According to HSE03, rhombohedral LaFeO3 (spins alternating (0001) planes) has a computed minimum direct band gap of 3.170 eV and a largest local spin magnetic moment μ_spin of 4.113 μB. As measured, LaFeO3 (orthorhombic perovskite, Pnma) has an ordered moment of 3.9 μB (for Fe).
According to r2SCAN meta-GGA, γ′-TiCo3 (at 16 GPa) (remark: doubtful) has an average DOS within approximately ±0.2 eV of the Fermi level of 0.781 states/eV per atom, an avg. Fermi velocity vF of 3.087 10⁵ m/s, a spin polarization near the Fermi level of -89.76 % and a largest local spin magnetic moment μ_spin of 1.183 μB.
According to GGA-PBEsol, BaSrNiO3 (space group #44) has a D_calc of 6.036 g/cc, an average nearest-neighbor distance of 2.128 Å, a cell parameter a of 3.752 Å, a unit-cell parameter b of 3.837 Å, a unit-cell parameter c of 12.67 Å and an average of the 4 shortest interatomic distances from the Ni site of 1.914 Å.
At the Tersoff (force field) level, 4H-Ge (+1.12% shear strain between [1-100] and [0001]) shows a wavenumber of the lowest-lying optical phonon at the Brillouin zone centre (negative if imaginary) of 75.18 cm⁻¹.
At the GW (G0W0 from PBE) level, BaSrHfTiO6 (space group #216) shows a computed minimum direct band gap of 3.897 eV.
According to r2SCAN+D3(BJ), alpha-LiAlO2 (space group R-3m) has a computed minimum direct band gap of 7.609 eV.
According to GGA-PBE, ZrNb2CrN4 (space group #8) has an average DOS within approximately ±0.2 eV of the Fermi level of 0.385 states/eV per atom, a spin polarization near the Fermi level of -5.22 % and a largest local spin magnetic moment μ_spin of 1.834 μB.
According to GW (G0W0 from PBE), YOI (space group #129) has a computed bandgap of 5.0 eV.
At the AM05 level, TaNb2P3 (space group #164) shows an average DOS within approximately ±0.2 eV of the Fermi level of 0.719 states/eV per atom.
According to PET-MAD-S 1.6+D3(BJ) (machine-learned potential), AlN (space group #225) (-2% biaxial strain in the (001) plane) has an E_strain of 10.07 meV atom⁻¹ and an average in-plane normal stress (+ tensile, − compressive) of -10.48 GPa.
At the r2SCAN meta-GGA level, InScN2 (space group P3m1) shows a computed minimum direct band gap of 1.829 eV.
According to GFN1-xTB (tight binding), alpha-Si3N4 (+5.4% shear strain between [0001] and [1-100]) has a CBM effective mass of 0.92 m₀. As measured, Si3N4 (amorphous) has an electron mass of 0.5 m_e (film, approximate value).
According to PET-OMat-S (machine-learned potential), Pb4ZnS4Se (space group #8) (remark: without LO-TO splitting) has a top zone-centre optical mode of 267 cm⁻¹.
According to HSE06@PBE, LaAgW2O8 (space group #12) (-3% biaxial strain in the (001) plane, other dimensions held) has a computed minimum direct band gap of 4.873 eV.
At the MACE-MPA-0 (machine-learned potential) level, Ta2HfTiO8 (space group #71) shows a cell volume per atom of 12 Å3/atom.
At the rVV10 level, WTa3Se4Te4 (space group #156) (+1% uniaxial strain along [0001]) shows a cell parameter a of 3.570 Å, a unit-cell parameter c of 27.59 Å, a D_calc of 8.468 g/cc, an average nearest-neighbor distance of 2.707 Å, a minimum first-shell coordination distance d_min of Ta of 2.627 Å and a maximum distance from Ta to its first-shell neighbors of 2.830 Å.
According to PET-OMAD-S (machine-learned potential), Sr6CN2S (space group P4/mmm) has a heat of formation of -0.4 eV per atom.
According to LAK, Ba2RuNbO6 (space group P4/mmm) has an average DOS within approximately ±0.2 eV of the Fermi level of 0.195 states/eV per atom, a spin polarization near the Fermi level of -82.38 % and a largest local spin magnetic moment μ_spin of 0.836 μB.
According to GGA-PBEsol, body-centered cubic Ni (remark: doubtful: the cell is unstable against strain in DFT) has an elastic stiffness coefficient c11 of 165.4 GPa, an elastic stiffness coefficient c12 of 248.8 GPa and an elastic stiffness coefficient c44 of 175.3 GPa.
According to PET-MAD-S 1.6 (machine-learned potential), Ta4VCN4 (space group #8) (-1.5% uniaxial strain along [001]) has a cell volume per atom of 10 Å3/atom.
According to GGA-PBEsol, LiI (space group Fm-3m) (at 4 GPa) (remark: without LO-TO splitting) has a top zone-centre optical mode of 233 cm⁻¹. In the lab, LiI (Fm-3m) shows a highest zone-centre phonon of 144 cm⁻¹ (film, far-infrared transmission).
At the GGA-PBEsol level, FeCoPdNi (space group #47) shows a magnetization M of 1.4 μ_B/atom. When Fe0.25Co0.25Ni0.25Pd0.25 (alloy, Fm-3m) is measured, the saturation moment per atom is 1.478 μB (magnetization isotherm at 50 K).
According to MS2, NaBrF2 (space group #166) (remark: doubtful) has a hole effective mass (harmonic mean over directions) of 2.735 m₀.
According to r2SCAN meta-GGA, rock-salt CsCl (space group Fm-3m) (remark: doubtful) has a hole effective mass (harmonic mean over directions) of 1.887 m₀.